compound, symmetry, case, theory, remark, highest Γ-point phonon frequency [1/cm], experimental value
Mg4SSe2Te, R3m, -, PBEsol, without LO-TO splitting, 357, -
AlInO₃, "C2/m, #12", -, HSE06+D3(BJ), without LO-TO splitting, 804, -
RbAuC2, P4/mmm, -, PBEsol, without LO-TO splitting, 1983, "highest zone-centre phonon 1991 cm⁻¹ (powder, Raman)"
AlAsIn₂P₂, "I4̄m2, #119", -, SG4, without LO-TO splitting, 399, -
CsCl-type MnRh, -, +1.6% biaxial strain in the (110) plane, PBEsol, without LO-TO splitting, 233, -
HfZr3N4, Pmmm, -, PET-MAD-S 1.6 (machine-learned potential), without LO-TO splitting, 501, -
BaPbLu4O8, Amm2, +1.5% biaxial strain in the (001) plane, r2SCAN, without LO-TO splitting, 564, -
Mg₆O₈Ti, "Fm3̄m, #225", +1.5% uniaxial strain along [001], PBEsol, without LO-TO splitting, 648, -
Ti2ZrNi, P4/mmm, -, HSE06, without LO-TO splitting, 257, -
Au₂CdSiTe₄, "I4̄2m, #121", -, PET-OMat-S (machine-learned potential), without LO-TO splitting, 313, -
Cl₄Cs₂InTl, "P2/m, #10", -, LDA, without LO-TO splitting, 156, -
AsLa₂Te, "P4/mmm, #123", -, PBEsol, without LO-TO splitting, 178, -
2H-Ag, -, +1.5% shear strain between [11-20] and [0001], PBEsol, without LO-TO splitting, 173, -
GeI₃Tl, "R3̄, #148", on the lattice of TlSnI3, HISS, without LO-TO splitting, 181, -
Pt₂S₂Se₄Zr, "C2/m, #12", on the lattice of ZrSn2S2Se4, r2SCAN+rVV10, without LO-TO splitting, 328, -
Mo2SnS2Se4, P3m1, -, LDA, without LO-TO splitting, 375, -
PbTe₄Zn₃, "P4̄3m, #215", -, HSE06, without LO-TO splitting, 156, -
Ca₃Ga₂O₆, "I4/mmm, #139", -, r2SCAN, without LO-TO splitting, 702, -
Cd₂MgSe₃, "P3m1, #156", -, PBEsol, without LO-TO splitting, 308, -
GaAlN2, Cm, +1.5% uniaxial strain along [100], r2SCAN, without LO-TO splitting, 715, -
AsGa₃P₂, "I4̄m2, #119", -2% biaxial strain in the (001) plane, GFN1-xTB (tight binding), without LO-TO splitting, 339, -
Pb₂S₃TeZn₂, "R3m, #160", on the lattice of Cd2Zn2S3Te, SevenNet-l3i5 (machine-learned potential), without LO-TO splitting, 350, -
LuHAt2, P63/mmc, at 1 GPa, r2SCAN+D3(BJ), without LO-TO splitting, 881, -
Ga5AsSb4, Cm, -, PET-MAD-S 1.6+D3(BJ) (machine-learned potential), without LO-TO splitting, 248, -